DFT results

Calculations on titanium monoxide (TiO) (space group Pm-3m) with PET-OMat-S (machine-learned potential) yield a volume of 11.3 Å³/atom. Experimentally, TiO (Fm-3m) has a volume of 9.89 Å³/atom (diffraction).
Calculations on Li2TaNbO6 (space group R-3) (+2.4% equibiaxial strain in (0001)) with PBE yield a volume of 11.2 Å³/atom.
Calculations on Sn7Si5 (space group P3m1) with GFN1-xTB (tight binding) yield a volume of 28.6 Å³/atom.
With GFN1-xTB (tight binding), we obtain for InAlP2 (space group P-4m2) (+1% uniaxial strain along [001]) a volume of 23.8 Å³/atom.
With GFN1-xTB (tight binding), we obtain for HfTi3O8 (space group P2/m) (+1.2% equibiaxial strain in (001)) a volume of 9.9 Å³/atom.
Calculations on Hf3Ti2N5 (space group R-3m) (uniaxially strained by -1% along [11-20]) with PBE yield a volume of 10.9 Å³/atom.
With PBEsol, we obtain for Ca2PbMnO6 (space group I4/m) a volume of 12.0 Å³/atom.
With MS2, we obtain for β-RuTa a volume of 15.5 Å³/atom. As measured, it has a volume of 16.19 Å³/atom (diffraction).
With LDA, we obtain for SbAs (space group R3m) a volume of 24.6 Å³/atom. Experimentally, SbAs (R-3m) has a volume of 25.35 Å³/atom (diffraction).
With PET-OMat-S (machine-learned potential), we obtain for W2MoCrN4 (space group Cm) (-1.5% equibiaxial strain in (100)) a volume of 9.5 Å³/atom.
Calculations on LaRu2BiO6 (space group R32) with PBEsol yield a volume of 12.0 Å³/atom.
Calculations on InGaN2 (space group P3m1) (uniaxially strained by -1% along [0001]) with PBE yield a volume of 13.8 Å³/atom.
Calculations on CuInF4 (space group C2/m) (-2.4% equibiaxial strain in (001)) with PET-OMat-S+D3(BJ) (machine-learned potential) yield a volume of 13.9 Å³/atom.
Calculations on SiC3 (space group Pmm2) with GFN1-xTB (tight binding) yield a volume of 11.2 Å³/atom.
Calculations on GeSi5C5Sn (space group P3m1) (-1.2% biaxial strain in the (0001) plane) with rev-vdW-DF2 yield a volume of 12.7 Å³/atom.
With vdW-DF-cx, we obtain for RuRhPtNi (space group Pmmm) a volume of 13.2 Å³/atom.
Calculations on WMo (space group Cmmm) with WC yield a volume of 15.6 Å³/atom.
Calculations on PtCoSi (space group F-43m) with PET-OMat-S (machine-learned potential) yield a volume of 14.0 Å³/atom.
With RPBE, we obtain for L12 La3In (space group Pm-3m) a volume of 34.1 Å³/atom. In experiments on La3In (Pm-3m), the volume is 32.88 Å³/atom (diffraction).
Calculations on FePdAgIn (space group F-43m) (at 4 GPa) with CHGNet 0.3.0 (machine-learned potential) yield a volume of 16.3 Å³/atom.
With vdW-DF-cx, we obtain for NiCuZn2 (space group Pmmm) (-2.4% equibiaxial strain in (010)) a volume of 11.9 Å³/atom.
With PBEsol, we obtain for Ti2NbCN2 (space group I4mm) a volume of 9.9 Å³/atom.
Calculations on GaGeSiO6 (space group P2) (+1.5% equibiaxial strain in (010)) with LDA yield a volume of 16.2 Å³/atom.
With PET-OMat-S (machine-learned potential), we obtain for σ-nickel(II) pyrophosphate (space group P21/c) (+2% equibiaxial strain in (001)) (remark: not the ground state) a volume of 10.9 Å³/atom. In the lab, unstrained Ni2P2O7 (P21/c) shows a volume of 10.71 Å³/atom (diffraction).
Calculations on lanthanum niobate (LaNbO4) (space group P-4m2) with PBE yield a volume of 12.9 Å³/atom. Experiment gives LaNbO4 (C2/c) a volume of 13.85 Å³/atom (diffraction).
Calculations on In3Ga2P3As2 (space group R3m) with PBEsol yield a volume of 24.3 Å³/atom.
Calculations on Zr2HfO6 (space group I4/mmm) (at 4.5 GPa) with r2SCAN yield a volume of 10.7 Å³/atom.
With PBE, we obtain for zinc blende gallium(III) phosphide (space group F-43m) a volume of 21.0 Å³/atom. Measurements on GaP (F-43m) find a volume of 20.24 Å³/atom (diffraction).
Calculations on cesium (Cs) (space group Im-3m) with revPBE yield a volume of 129.2 Å³/atom. In experiments on it, the volume is 110.45 Å³/atom (5 K, diffraction).
With CHGNet 0.3.0 (machine-learned potential), we obtain for VS2 (space group Pa-3) a volume of 16.2 Å³/atom.
Calculations on In3GaP4 (space group P3m1) (+1% uniaxial strain along [1-100]) with SevenNet-0 (machine-learned potential) yield a volume of 25.1 Å³/atom.
With PBEsol, we obtain for AuNiO2 (space group P63/mmc) (+3% uniaxial strain along [1-100]) a volume of 11.3 Å³/atom.